formula	space group	case	method	remark	result	expt.
SnGeS3	R-3	-	GW (G₀W₀@r2SCAN)	-	computed band gap E_g 0.83 eV	SnGeS3 (P21/c): band gap 2.23 eV
Ag4CuIn	P3m1	-	SevenNet-0 (machine-learned potential)	without LO-TO splitting	highest Γ-point phonon frequency 189 cm^-1	-
Ta3Nb5AlGaGe2	P1	-	AM05	-	volume per atom 16.7 Å^3/atom	-
InGaP2	P3m1	-0.75% uniaxial strain along [1-100]	hybrid DFT (HSE06)	-	computed E_g^dir 1.477 eV	unstrained Ga0.5In0.5P (alloy, F-43m): band gap 1.98 eV
ScGe	Cmcm	-	WC	-	DOS near E_F (about ±0.2 eV) 0.518 states/eV per atom; average Fermi velocity 4.378 10⁵ m/s	-
BaSr2Zn3O6	C2	at 1.5 GPa	DFT (r2SCAN)	without LO-TO splitting	highest Γ-point phonon frequency 656 cm^-1	-
MgZnSeTe	R3m	-	PET-OMAD-S (machine-learned potential)	-	volume per atom 27.3 Å^3/atom	-
CaMnCr4Se8	F-43m	+1% uniaxial strain along [111], other dimensions held	hybrid DFT (HSE06)	-	computed band gap E_g 1.30 eV	-
SnGeSSe3	P3m1	-	SCAN	doubtful: it includes the strain energy of another functional's geometry	heat of formation -0.24 eV atom⁻¹	-
CaCo2O6	P-31m	uniaxial [11-20] strain of +1.5%	DFT (r2SCAN)	doubtful: the cells may differ in a second way, such as a distortion that only some of them made, so their differences needn't come from the stated change; without LO-TO splitting	highest Γ-point phonon frequency 686 cm^-1	-
RhCu2In	I-4m2	-	DFT (r2SCAN)	-	theoretical density 10.06 g/cm³; average nearest-neighbor distance 2.694 Å; unit cell dimension a 3.928 Å; c-axis lattice parameter 7.374 Å; ⟨d⟩ from the Cu site to its 12 NNs 2.722 Å	-
cobalt digermanide	Cmce	+3.6% shear, axes [001] and [100]	DFT (PBEsol)	-	lowest zone-center optical phonon frequency (negative if imaginary) 110.0 cm^-1	-